Compound & Space group & Case & Method & Remark & Average volume per atom [Å³/atom] & measured \\
\hline
ZnIn$_2$ & Fm-3m & - & PBEsol & - & 22.9 & - \\
Al$_4$As$_3$Sb & I-42m & - & GFN1-xTB (tight binding) & - & 22.6 & - \\
LuIn$_3$ & Pm-3m & - & PBEsol & - & 23.1 & volume = 23.59 Å³/atom (diffraction) \\
Ga$_4$Sb$_3$As & P-43m & - & PBEsol & - & 27.1 & - \\
cubic trilithium antimonide & - & -0.5% uniaxial deformation along [111] & LDA & - & 16.3 & unstrained Li3Sb (Fm-3m): volume = 17.75 Å³/atom (diffraction) \\
CsCl-type PdCu & - & +2% uniaxial deformation along [110] & PBEsol & - & 13.1 & unstrained PdCu (Pm-3m): volume = 13.34 Å³/atom (diffraction) \\
NaCl-type calcium monotelluride & - & +1% isotropic strain within the (001) plane & PBEsol & - & 31.7 & unstrained CaTe (Fm-3m): volume = 31.93 Å³/atom (diffraction) \\
RhIrAgCu & P3m1 & - & PET-MAD-S 1.6 (machine-learned potential) & - & 14.3 & - \\
FeSeS & Pmn2$_1$ & - & PBEsol & - & 14.4 & - \\
MAX-phase Ti$_2$AlN & - & -3% isotropic strain within the (0001) plane & PET-MAD-S 1.6 (machine-learned potential) & - & 12.6 & - \\
tetragonal PbTiO3 & P4mm & - & SevenNet-0 (machine-learned potential) & doubtful: it relaxed to a cell whose proportions differ from the given one's by over 8% & 14.3 & volume = 12.62 Å³/atom (298 K, diffraction) \\
NbAlC & P4/nmm & - & r2SCAN & - & 13.1 & - \\
LiInO2 & I41/amd & -1% biaxial strain in the (001) plane & PBE+D3 & - & 11.1 & - \\
CaPd$_2$P$_2$ & I4/mmm & - & PBEsol & - & 16.3 & - \\
Mg$_2$TiSiO$_6$ & R3 & - & PBEsol & - & 9.5 & - \\
W$_2$Mo & P-3m1 & - & PBE & - & 16.0 & - \\